Calculated properties

## hexagonal ZrOSe (P-6m2, No. 187)
HSE06+D3 results
magnetization M: 0.0 Bohr magnetons per atom

## tetragonal La2CrO6 (I-42m, No. 121)
r2SCAN results
formation energy: -3.0 eV per atom

## MnSe (P63mc)
r2SCAN+rVV10 results
theoretical density: 4.51 g cm⁻³
cohesion energy: 3.98 eV per atom
measured: MnSe (Fm-3m): density 5.55 g/cm³ (288 K), cohesive energy 680 kJ/mol, or 3.52 eV per atom (heats of formation)

## rhombohedral calcium silicofluoride (CaSiF6) (R-3, No. 148)
r2SCAN results
formation energy: -3.8 eV per atom
measured: CaSiF6 (tetragonal): formation enthalpy -2824 kJ/mol, or -3.659 eV/atom (298.15 K)

## triclinic OsSi4As3P (P1, No. 1)
r2SCAN results
cohesion energy: 4.55 eV per atom

## orthorhombic MnFeScO4 (Imma, No. 74)
HSE06 results
maximum local moment m_max: 4.14 μ_B
spontaneous magnetization: 0.00 T
energy change from FM to the most stable non-FM ordering: -200 meV per magnetic atom

## cubic Cs2RhTlH6 (Fm-3m, No. 225)
HSE06 results
theoretical bandgap energy: 2.5 eV

## monoclinic Li4AlOsO6 (C2, No. 5)
r2SCAN results
atomic volume: 9 Å3/atom

## rhombohedral RbAuF2 (R-3m, No. 166)
r2SCAN results
magnetization M: 0.0 Bohr magnetons per atom

## Cs2NbVBr6 (P-3m1)
r2SCAN+rVV10 results
atomic volume: 32 Å3/atom

## Ca2TaN3 (Cc)
PBE results
theoretical bandgap energy: 2.0 eV

## orthorhombic CsCuZnF6 (Imma, No. 74)
PBE results
magnetization M: 0.0 Bohr magnetons per atom

## tetragonal gallium orthophosphate (GaPO4) (I-4, No. 82)
r2SCAN0 results
magnetization M: 0.0 Bohr magnetons per atom

## trigonal Li3Sc3Nb2C4 (P-3m1, No. 164)
PBEsol, from the elastic constants results
polycrystalline longitudinal sound velocity: 5.40 km s⁻¹
polycrystalline shear wave velocity vs: 3.05 km s⁻¹
ΘD (elastic): 307 K

## Ce2Ni21B6 (Fm-3m)
r2SCAN results
atomic volume: 10 Å3/atom
measured: volume 10.50 Å³/atom (diffraction)

## tetragonal LuBiO2Cl2 (P4mm, No. 99)
r2SCAN+rVV10 results
theoretical density: 7.89 g cm⁻³
E_compound − E_competing phases: 25 meV per atom
cohesion energy: 4.99 eV per atom